Calculated properties

HSE06 predicts that SnPb5S5Se (Pm) (+1% uniaxial strain along [100]) has a volume of 27.0 Å³/atom.
HSE06 predicts that AlIn5Sb6 (Pm) has a volume of 34.0 Å³/atom.
PBEsol gives SnBa5S6 (C2/m) (-1.5% biaxial strain in the (100) plane) a volume of 30.0 Å³/atom.
r2SCAN gives Sn4Au2Pd (R-3m) a volume of 23.0 Å³/atom.
PET-OMat-S (machine-learned potential) gives C15 Be2Ta a volume of 11.5 Å³/atom.
PBEsol+U predicts that AuCu3-type In3Tm has a volume of 24.1 Å³/atom. In experiments on it, the volume is 22.10 Å³/atom (diffraction).
r2SCAN+rVV10 gives SnNiCuAg (Pmmm) a volume of 14.7 Å³/atom.
PBEsol predicts that Bi5V2O12 (C2/m) (spins ferromagnetic) has a volume of 13.9 Å³/atom.